We ran DFT-HSE06 on C1 W1 [Cmcm] and found that its mean atomic volume is 11.2 Å³ per atom. When C1 W1 (P-6m2) is measured, the volume is 10.38 Å³/atom (300 K, diffraction).
When Ge1 S2 [P2_1/c] is calculated with r²SCAN+rVV10, the mean atomic volume is 24.2 Å³ per atom. Measurements on Ge1 S2 (I-42d) find a volume of 22.88 Å³/atom (diffraction).
We ran DFT-r2SCAN on Li2 Sc1 Se4 Y1 [P2/m] and found that its mean atomic volume is 21.9 Å³ per atom.
We ran SevenNet-0 (machine-learned potential) on AlCu [P6/mmm] (+2.4% uniaxial strain along [1-100]) and found that its mean atomic volume is 15.5 Å³ per atom. As measured, unstrained AlCu (C2/m) has a volume of 14.03 Å³/atom (diffraction).
We ran HISS on CuGaSTe [I212121] and found that its mean atomic volume is 22.8 Å³ per atom.
When S2 Zn1 [Pa-3] is calculated with DFT-PBEsol, the mean atomic volume is 17.0 Å³ per atom.
We ran DFT (LDA) on Cl6 Pb1 Rb2 [Fm-3m] and found that its mean atomic volume is 26.8 Å³ per atom. Experimentally, Cl6 Pb1 Rb2 (Fm-3m) has a volume of 29.63 Å³/atom (diffraction).
We ran DFT-PBEsol on Br2 Cl1 In1 Mg1 [P4/mmm] ([110] axis strained uniaxially by +3%) and found that its mean atomic volume is 27.2 Å³ per atom.
When Al1 Pt2 Sb1 Zr2 [I-42d] is calculated with DFT-HSE06, the mean atomic volume is 20.6 Å³ per atom.
When Al1 Co2 V1 [Fm-3m] is calculated with r²SCAN+rVV10, the mean atomic volume is 11.6 Å³ per atom.
When Ti4GaGe [P-6m2] is calculated with DFT-r2SCAN, the mean atomic volume is 15.7 Å³ per atom.
When Al1 Mo4 Ru3 [P4/mmm] is calculated with HISS, the mean atomic volume is 14.4 Å³ per atom.